DFT (LDA) run on TaW₃S₂Se₆ (Pm, #6), Sb_Se center (site 5 of 6), site fraction 1/12 finished: DOS within ~0.4 eV of EF = 0.476 states/eV per atom
DFT-r2SCAN run on Nb2WSiGe (Pmc21) finished: mean nearest-neighbour (NN) distance of germanium for a coordination number of 9 = 2.644 Å
DFT-HSE06 run on PbO₂ (Pnma, #62), (001) face, slab thickness = 14.1 Å (remark: doubtful: the cells may differ in a second way, such as a distortion that only some of them made, so their differences needn't come from the stated change) finished: computed minimum direct energy gap = 1.127 eV
DFT-HSE06 run on NiIn2 (Fddd), (010) surface, 9.4 Å film finished: DOS within ~0.2 eV of EF = 0.346 states/eV per atom
HISS run on Ir2NiGe4, (001) film, about 11 Å thick (on the ordered crystal's own axes), with Pt for the outermost Ir finished: WF = 4.95 eV
DFT-HSE06 run on ZrNi2Ge3 (I4/mmm), Bi substituting for Ge (5-fold site), 1 in 12 finished: substitution energy = 1.71 eV
DFT-PBEsol run on HfPdGa₂ (Pnma, #62), (100) face, slab thickness = 13.0 Å finished: surface energy γ = 1.98 J m-2
LAK run on Li2IrI3Br3 (P1) (remark: doubtful: the cells may be in different spin or electronic states, so their differences needn't come from the stated change) finished: DOS within ~0.4 eV of EF = 0.573 states/eV per atom
HSE06+D3 run on AsSe₂ (C2, #5), two-dimensional structure, 2L finished: computed minimum direct energy gap = 2.454 eV
PBEsol+DMFT run on W₂V₂S₅Te₃ (Pm, #6), W_V⁰ center (5-fold site), 24-site supercell finished: largest persistent d-electron local moment in the paramagnet = 0.417 μB, largest instantaneous d-shell moment m_inst = 1.877 μB
DFT-r2SCAN run on La₅Au (P4/mmm, #123), Ca_La center (next to 12 La), site fraction 1/20 finished: DOS within ~0.4 eV of EF = 1.267 states/eV per atom
DFT-PBEsol run on Mg₂SnSiP₄ (I4̄, #82), (100) face, slab thickness = 11.6 Å finished: surface energy γ = 0.93 J m-2
DFT-r2SCAN run on Ag₂CdI₄ (I4̄2m, #121) finished: volume = 38.5 Å^3/atom
DFT (LDA) run on V₄Cr₅ (I4/mmm, #139), (100) face, slab thickness = 8.6 Å finished: WF = 3.84 eV
r²SCAN+D4 run on Au₄Ag₃Al (P4/mmm, #123) finished: DOS within ~0.4 eV of EF = 0.259 states/eV per atom
DFT-HSE06 run on Na₄Ca₂Ge₂ICl₁₁ (P1, #1), widely separated impurity pair finished: lattice parameter a = 10.21 Å, lattice constant b = 10.22 Å, lattice parameter c = 10.46 Å, d_min(I–I) = 5.790 Å
TASK run on Tl₂SeI₄ (I4/mmm, #139), (101) face, slab thickness = 11.7 Å finished: electron affinity χ = 3.47 eV
DFT-HSE06 run on MgBeZn₂Te₄ (P3m1, #156), (112̄0) face, slab thickness = 4.2 Å finished: computed VBM–CBM gap = 3.78 eV
WC run on Ti₆N₂O (P3̄1m, #162), (101̄0) face, slab thickness = 17.8 Å (remark: doubtful: it includes the strain energy of another functional's geometry) finished: surface energy γ = 2.96 J m-2
PET-OMat-S (machine-learned potential) run on ScWO₄ (Cmmm, #65) (remark: doubtful: it relaxed to a cell whose proportions differ from the given one's by over 8%) finished: volume = 12.2 Å^3/atom
r²SCAN+D3(BJ)-ATM run on gittinsite (CaZrSi₂O₇), Ge_Si center, site fraction 1/6 (remark: doubtful: the cell isn't fully relaxed) finished: substitution energy = 3.76 eV
DFT-HSE06 run on Ta₂Nb₂TiC₅ (R3m, #160) finished: DOS within ~0.4 eV of EF = 0.266 states/eV per atom
r²SCAN+D3(BJ)-ATM run on Hf₄PdGa (P4/mcc, #124) finished: DOS within ~0.4 eV of EF = 0.949 states/eV per atom
optB88-vdW run on YVO4 (I41/amd), Sc substituting for Y, 1 in 6 (remark: doubtful: it includes the strain energy of another functional's geometry) finished: substitution energy = 1.24 eV
DFT (LDA) run on ullmannite-type IrBiTe, (001) face, slab thickness = 16.3 Å finished: electron affinity χ = 4.80 eV
DFT-HSE06 run on Mo₅S₇SeTe₂, two-dimensional structure (remark: doubtful) finished: electron affinity χ = 3.93 eV
DFT-HSE06 run on W₂As₃ (C2/m, #12), Zn_W center (8-fold site), site fraction 1/12 finished: substitution energy = 1.70 eV
PET-OMat-S (machine-learned potential) run on Ce2Si7 (Cmmm), In substituting for Si (4-fold site), 1 in 28 finished: substitution energy = 1.14 eV
vdW-DF2 run on PdGeS₂Se (C2/m, #12), P_S center (2-fold site), site fraction 1/12 (remark: doubtful: it includes the strain energy of another functional's geometry) finished: substitution energy = 1.41 eV
DFT-HSE06 run on Ca₂GeS₄ (Fddd, #70), (001) face, slab thickness = 3.8 Å finished: average nearest-neighbor distance = 2.389 Å, z_max − z_min of the slab's atomic positions = 2.116 Å, shortest nearest-neighbor distance = 2.237 Å
DFT (LDA) run on SnGeS₃ (P2₁/c, #14), two-dimensional structure, 2L finished: computed minimum direct energy gap = 1.450 eV [experiment: bulk SnGeS3 (P21/c): band gap = 2.23 eV]
HISS run on BaPtZn₃ (Cmc2₁, #36), (010) face, slab thickness = 18.0 Å (remark: doubtful: the cells may differ in a second way, such as a distortion that only some of them made, so their differences needn't come from the stated change) finished: WF = 2.80 eV